compound, symmetry, system, measured, functional, remark, B_0 [GPa]
InGaNAs, R3m, -, -, PET-OMat-S (machine-learned potential), -, 75
MoFe2Al, Fm-3m, -, -, MACE-MPA-0 (machine-learned potential), not the ground state, 212
ThSbSe, P4/nmm, in the ThSbTe lattice, -, r²SCAN, -, 48
TiMoSi2, Pmmm, -, -, PET-MAD-S 1.6 (machine-learned potential), -, 151
La2Cl3I3, Amm2, -, -, PBE+D3(BJ), -, 26
CsKCdSe2, P-4m2, in the CsKMgSe2 lattice, -, vdW-DF-C09, -, 31
gallium phosphide, -, in the GaAs lattice, unstrained GaP (F-43m): bulk modulus = 88 GPa (293 K), GGA-PBEsol, -, 46
PtNi2Cu, P-6m2, -, -, PET-OMat-S (machine-learned potential), -, 193
CoCuAl, F-43m, -, -, SevenNet-0 (machine-learned potential), -, 106
Ag6ZnSn, Pmm2, -, -, PET-MAD-S 1.6 (machine-learned potential), -, 79
gallium arsenide, P4/mmm, -, "GaAs (cubic, F-43m): bulk modulus = 75 GPa", GGA-PBE, -, 54
calcium stannate, Pm-3m, in the SrSnO3 lattice, CaSnO3 (Pnma): bulk modulus = 163 GPa (high-pressure diffraction), CHGNet 0.3.0 (machine-learned potential), -, 134
HfTi2SiO8, Pmmm, -, -, SevenNet-l3i5 (machine-learned potential), -, 227
Ba2GaSbO6, P4/mmm, -, -, MACE-MPA-0 (machine-learned potential), -, 122
MgZnAsI, P3m1, -, -, PET-MAD-S 1.6+D3(BJ) (machine-learned potential), -, 29
InB3O6, C2, -, -, GGA-PBE, -, 90